First-principles data

lithium thallium silver sulfide LiTl5Ag4S10 [I-4], temperature: 300, doping: 20; scattering in proportion to the density of states in r2SCAN with spin-orbit coupling; thermopower at 300 K for electron doping of 10²⁰ cm⁻³ in the DOS scattering model: 4 μV/K; thermoelectric power for 10²⁰ holes/cm³ at 300 K in the DOS scattering model: 70 μV/K
GeOsSe [P2_1/c]; DD-RSH-CAM with spin-orbit coupling; calculated electronic band gap: 1.04 eV
lead magnesium zinc oxide PbMg31Zn8O40 [I4/m]; r2SCAN meta-GGA; magnetic moment per atom: 0.00 μ_B/atom
MnAuBi4 [P21/c]; r2SCAN meta-GGA (remark: the magnetic order is undecided); maximum atomic magnetic moment μ_max: 3.94 μ_B; Js: 0.26 T; absolute value of the spin polarization at EF: 29 %; energetic preference for ferromagnetism over the lowest-lying alternative ordering: 1 meV per magnetic atom
intermetallic Hf3Pt [Pm-3n]; r2SCAN meta-GGA; bulk modulus B: 152 GPa
rubidium tantalum molybdenum oxide RbTaMoO6 [Ima2]; r2SCAN meta-GGA; heat of formation: -2.59 eV per atom
W2MoGaSi5 [C2]; r2SCAN meta-GGA; bulk modulus B: 222 GPa
Cs16Li16Co7O28(PO4) [P1]; r2SCAN+U (remark: the magnetic order is undecided); maximum atomic magnetic moment μ_max: 2.95 μ_B; Js: 0.04 T; energetic preference for ferromagnetism over the lowest-lying alternative ordering: -5 meV per magnetic atom
titanium niobium indium nitride Ti3NbIn2N2 [P3m1]; r2SCAN meta-GGA (remark: the magnetic order is undecided); magnetic moment per atom: 0.02 μ_B/atom
KTiO2(OH)·H2O [P1]; HSE06 hybrid DFT; V/N: 12.6 Å3/atom
GeSi2C3 [Cmc2_1]; r2SCAN+rVV10; theoretical density: 4.22 g/cm³; ΔE vs. competing phases: 116 meV/atom; atomization energy per atom: 6.24 eV per atom
Zn4PS2I [I-42m]; r2SCAN meta-GGA; V/N: 22.2 Å3/atom
Cd3AsTe2 [Cmc2_1]; r2SCAN+rVV10; theoretical density: 5.78 g/cm³; ΔE vs. competing phases: 138 meV/atom; atomization energy per atom: 2.26 eV per atom; total DOS at the Fermi energy: 0.53 per eV per atom
chromium niobium oxide CrNb2O3 [P4/mmm], (210) slab; r2SCAN meta-GGA; surface energy γ: 1.85 J m⁻²
PbZn(BO3)2 [P2_1/c]; HSE06 hybrid DFT; calculated electronic band gap: 2.53 eV
TaFeIr2Al2 [P-3m1], (02-21) surface; r2SCAN meta-GGA; work function φ: 4.44 eV
Sb3AsS4Br4 [P1], (100) surface; r2SCAN+rVV10; surface energy γ: 0.20 J m⁻²
Cs2Rb2Ge4Ta2O15 [C2]; r2SCAN meta-GGA; heat of formation: -2.26 eV per atom
Mg2B [P-3m1], (0001) surface; r2SCAN meta-GGA; work function φ: 4.00 eV
Ba3PtZrSe2S4 [Cc]; r2SCAN meta-GGA; bulk modulus B: 40 GPa
β-TeO3; HSE06 hybrid DFT; calculated Eg^dir: 3.02 eV; calculated band gap with SOC: 3.01 eV; vs measured: band gap 3.1 eV (reanalysis of a published diffuse reflectance spectrum)
Sr4Ni3O10 [P21/c]; r2SCAN meta-GGA; calculated electronic band gap: 0.94 eV
Be3GePN5 [Pna2_1]; HSE06 hybrid DFT; calculated electronic band gap: 6.34 eV
strontium scandium oxide SrSc2O4 [Cmcm]; r2SCAN meta-GGA; bulk modulus B: 155 GPa